PBE+D3 gives LiInS2 in Pna21 a calculated band gap of 2.30 eV. When it is measured, the band gap is 3.56 eV (298 K).

QSGW gives CdSb-type zinc monoantimonide (based on the r2SCAN crystal structure) a calculated band gap of 0.68 eV. In the lab, it shows a band gap of 0.5 eV (298 K).

B3LYP gives rock salt europium(II) selenide in Fm-3m, cubic a calculated band gap of 1.52 eV. When EuSe (Fm-3m) is measured, the optical gap is 1.85 eV (NaCl structure, 300 K, absorption edge, optical absorption).

HSE06 with spin-orbit coupling predicts that rock salt ytterbium monosulfide (single point on the HSE06 geometry) has a calculated band gap of 0.48 eV. When it is measured, the band gap is 1.3 eV.

B3LYP predicts that monoclinic dicopper tin trisulfide has a calculated band gap of 0.91 eV.

r2SCAN gives lithium hydroxide in P4/nmm, tetragonal a calculated band gap of 4.86 eV.

B3LYP gives rock salt lead(II) telluride (structure relaxed with r2SCAN+rVV10) a calculated band gap of 1.60 eV. In experiments on it, the band gap is 0.29 eV (NaCl type, at L).

PBE0 predicts that B1 lithium hydride has a calculated band gap of 4.63 eV.

vdW-DF2 predicts that PbFeO(BO3) in Pnma, orthorhombic has a calculated band gap of 0.30 eV.

QSGW gives Pb5S2I6 in C2/m, monoclinic (structure relaxed with r2SCAN+rVV10) a calculated band gap of 3.26 eV. Experimentally, Pb5S2I6 (C2/m) has an optical gap of 2.0 eV (approximate value, reflection spectra).

r2SCAN gives Na2ZnGe2S6 in Cc, monoclinic a calculated band gap of 2.71 eV. In the lab, Na2ZnGe2S6 (Cc) shows a band gap of 3.25 eV.

r2SCAN+D3 predicts that LaCOB in Cm, monoclinic has a calculated band gap of 5.01 eV.